Calculated properties

trigonal WReS2Se2 [P3m1] was studied in rVV10, where its density of states within about 0.4 eV of the Fermi level equals 0.417 states/eV per atom.

Within DFT-PBE, rhombohedral SrBiFeMnO6 [R3] is found to have a volume of 12.1 Å³/atom.

Within DFT-PBE, tetragonal SnCSi6 [P-42m] (+1.5% uniaxial strain along [001]) is found to have a mean transverse strain of -0.411 %.

trigonal LaLuO3 [P3m1] (+0.5% biaxial strain in the (0001) plane) was studied in DFT-PBE, where its strain normal to the (0001) plane equals -0.614 %.

cubic Ca2PbZrO6 [Fm-3m] (on the lattice of Sr2PbZrO6) was studied in HSE06@PBE, where its calculated smallest direct gap equals 4.331 eV.

Within PBE+U, LuNiP [F-43m] (remark: without LO-TO splitting) is found to have a highest zone-center phonon of 230 cm-1.

rhombohedral ordered ZnSn0.5Si0.5O3 [R3] (+2% biaxial strain in the (11-20) plane) was studied in DFT-PBEsol, where its volume equals 10.1 Å³/atom.

Within DFT-PBEsol, orthorhombic TiIrGe2 [Pmn2_1] (on the lattice of TiNiGe2) is found to have a mean distance to the nearest neighbour of 2.487 Å and a mean distance from the Ir site to its 6 nearest neighbours of 2.506 Å.

Within DFT-PBE, monoclinic Au3Ag2Sn [C2/m] (-1.5% biaxial strain in the (001) plane, other dimensions held) is found to have a calculated band gap of 0.00 eV.

wurtzite Si0.5Ge0.5 [P6_3mc] (-2.25% uniaxial strain along [1-100]) was studied in DFT (LDA), where its energy relative to the unstrained cell equals 5.477 meV/atom and its uniaxial stress, positive in tension equals -3.796 GPa.

fluorite-type PtAl2 [Fm-3m] was studied in DFT-r2SCAN, where its volume equals 17.1 Å³/atom. Measurements on it find a volume of 17.20 Å³/atom (diffraction).

Within DFT-r2SCAN, Au3CuSn4 [P-3m1] is found to have a density of states within about 0.2 eV of the Fermi level of 0.325 states/eV per atom.

Within CHGNet 0.3.0 (machine-learned potential), rhombohedral KRbCo2O3 [R-3m] (remark: not the ground state; without LO-TO splitting) is found to have a highest zone-center phonon of 956 cm-1.

Within RPBE, tetragonal ordered Sc0.5Al0.5N [P4/mmm] (+2% uniaxial strain along [100]) is found to have a volume of 10.5 Å³/atom.

4H hexagonal Ag (+1.5% shear strain between [0001] and [11-20]) was studied in SCC-DFTB (tight binding) (remark: doubtful: the differences between the cells may be largely numerical noise or rounding), where its density of states within about 0.2 eV of the Fermi level equals 0.344 states/eV per atom.

rhombohedral Mg2Sn2As3 [R3m] was studied in DFT-PBE, where its density of states within about 0.2 eV of the Fermi level equals 0.315 states/eV per atom.

tetragonal SnCdSSe [P4/mmm] was studied in DFT (LDA), where its volume equals 22.5 Å³/atom.

L12 ScPd3 [Pm-3m] was studied in DFT-PBE, where its formation energy equals -0.84 eV/atom.

Within revTPSS, cubic MnAl [Pm-3m] is found to have a magnetic moment of 0.95 μB/atom.

trigonal ordered In0.5Ga0.5N [P3m1] was studied in PBE+D3 (remark: doubtful: it includes the strain energy of another functional's geometry), where its formation energy equals -0.19 eV/atom.

Within DFT-PBEsol, tetragonal Co6PtMn [P4/mmm] is found to have a density of 11.39 g/cm³, a mean distance to the nearest neighbour of 2.461 Å, a lattice constant a of 3.532 Å, a lattice constant c of 7.053 Å and a mean distance from the Mn site to its 12 nearest neighbours of 2.465 Å.

Within PET-OMAD-S (machine-learned potential), gamma-CuBr [F-43m] (+2% uniaxial strain along [111], other dimensions held) is found to have an energy relative to the unstrained cell of 2.049 meV/atom and a uniaxial stress, positive in tension of 1.487 GPa.

Within DFT (LDA), orthorhombic TiGe2O6 [C222] (remark: doubtful) is found to have a hole mass (harmonic mean over directions) of 3.211 m_e.

cubic BeO [F-43m] (+1.6% biaxial strain in the (111) plane, other dimensions held) was studied in DFT-PBE (remark: without LO-TO splitting), where its highest zone-center phonon equals 679 cm-1. Experimentally, unstrained BeO (bromellite, P63mc) has a highest zone-centre phonon of 1097 cm⁻¹ (Raman).

Within DFT-PBEsol, monoclinic MgPbB4C4 [P2/m] is found to have a calculated band gap of 0.00 eV.

trigonal LiCoInF6 [P321] was studied in PBE+U, where its formation energy equals -2.75 eV/atom.

Within rev-vdW-DF2, trigonal AlBNP [P3m1] is found to have a volume of 13.5 Å³/atom.

Within DFT-PBE, SiAl2 [P-3m1] (remark: without LO-TO splitting) is found to have a highest zone-center phonon of 287 cm-1.

Within mBJ, SnTiO4 [I41/amd] is found to have a calculated smallest direct gap of 3.983 eV.

Within DFT-r2SCAN, tetragonal ordered GeS0.5Te0.5 [P4/mmm] is found to have a volume of 23.4 Å³/atom.

Within optB86b-vdW, trigonal VPt3Se8 [P-3m1] (-1% uniaxial strain along [1-100]) is found to have a density of states within about 0.4 eV of the Fermi level of 0.388 states/eV per atom, a spin polarisation near the Fermi level of 41.25 % and a largest spin moment on one atom of 1.598 μB.

Cu2Mn2AsSb [P4mm] was studied in MACE-MPA-0 (machine-learned potential) (remark: not the ground state), where its elastic constant C44 equals 3.13 GPa.